chalcopyrite copper gallium telluride by PET-OMAD-S (machine-learned potential) -> volume 27 Å³/atom
TiWCP [P-6m2] by PET-MAD-S 1.6 (machine-learned potential) -> volume 12 Å³/atom
FeNbTe3 (iron niobium telluride) [P21/m], moments aligned ferromagnetically by PBE+D3(BJ) -> volume 24 Å³/atom
Ir3NiGe2Si2 [Pm] by PBEsol -> volume 14 Å³/atom
K2LaLuS4 (potassium lanthanum lutetium sulfide) [C2/m] by PBE -> volume 27 Å³/atom
Ba2ZrSnO6 (barium zirconium tin oxide) [P4/mmm] by r2SCAN -> volume 14 Å³/atom
Bi2CoAlO6 [P4/mmm] by MACE-MPA-0 (machine-learned potential) -> volume 11 Å³/atom
InB3P4 [P-43m] by PBE -> volume 15 Å³/atom
K2As2SnS6 [P-3], -0.75% uniaxial strain along [11-20] by PET-OMat-S (machine-learned potential) -> volume 27 Å³/atom; vs expt.: unstrained K2As2SnS6 (P-3): volume = 25.59 Å³/atom (293 K, diffraction)
full-Heusler TiFe2Sn, +0.5% isotropic strain within the (001) plane by PBEsol -> volume 13 Å³/atom; vs expt.: unstrained TiFe2Sn (Fm-3m): volume = 14.01 Å³/atom (diffraction)
anatase-type zirconium dioxide [I41/amd] by revPBE -> volume 15 Å³/atom; vs expt.: ZrO2 (P21/c): volume = 11.72 Å³/atom (diffraction)
Cu2CdO4 [I41/a] by LDA -> volume 10 Å³/atom
lanthanum aluminum germanide (LaAlGe) [I41md], uniaxial strain ∥ [110]: -0.75% by PET-OMat-S (machine-learned potential) -> volume 24 Å³/atom; vs expt.: unstrained LaAlGe (I41md): volume = 23.23 Å³/atom (diffraction)
anatase titania, +2% isotropic strain within the (001) plane by Buckingham (force field) -> volume 12 Å³/atom; vs expt.: unstrained TiO2 (I41/amd): volume = 11.37 Å³/atom (298 K, diffraction)
MoSeTe [P-6m2] by LDA -> volume 22 Å³/atom
Ag2TaNbO6 [R3], -3% biaxial strain in the (0001) plane by PBEsol -> volume 12 Å³/atom
Sb4GaVS10 [Cm] by PBE -> volume 26 Å³/atom
C3Si5 [Pmm2] by PBEsol -> volume 13 Å³/atom
PtCu [P4/mmm], at 9 GPa by PET-OMat-S (machine-learned potential) -> volume 13 Å³/atom
half-Heusler hafnium nickel tin by PET-OMat-S (machine-learned potential) -> volume 19 Å³/atom; vs expt.: volume = 18.77 Å³/atom (diffraction)
alpha-BiB3O6 [C2] by PBEsol -> volume 12 Å³/atom; vs expt.: volume = 11.13 Å³/atom (diffraction)
CdSnO2 [P4mm] by PBE+D3(BJ) (remark: doubtful) -> volume 17 Å³/atom
SnSiGe2 [R3m] by GFN1-xTB (tight binding) -> volume 25 Å³/atom
γ-CuBr [F-43m] by rev-vdW-DF2 -> volume 23 Å³/atom; vs expt.: volume = 23.09 Å³/atom (diffraction)
InGaCuO4 (indium gallium copper oxide) [R3m] by CHGNet 0.3.0 (machine-learned potential) -> volume 12 Å³/atom
Mn3S2Se [I-4m2], ferromagnetic (100) planes stacked antiferromagnetically by revPBE -> volume 23 Å³/atom
SrCaZrTiO6 [F-43m] by PW91 -> volume 13 Å³/atom
Nb2S3Se [R3m] by PBE+D3(BJ) -> volume 19 Å³/atom
Ga4As3P [Pmm2] by PBEsol -> volume 22 Å³/atom
Pd5CuSn6 [P-3m1] by PBE -> volume 20 Å³/atom
pyrophanite (manganese(II) titanate) [R-3] by SevenNet-0 (machine-learned potential) -> volume 11 Å³/atom; vs expt.: volume = 10.89 Å³/atom (diffraction)
Zr2CN [P4/mmm] by PBE -> volume 13 Å³/atom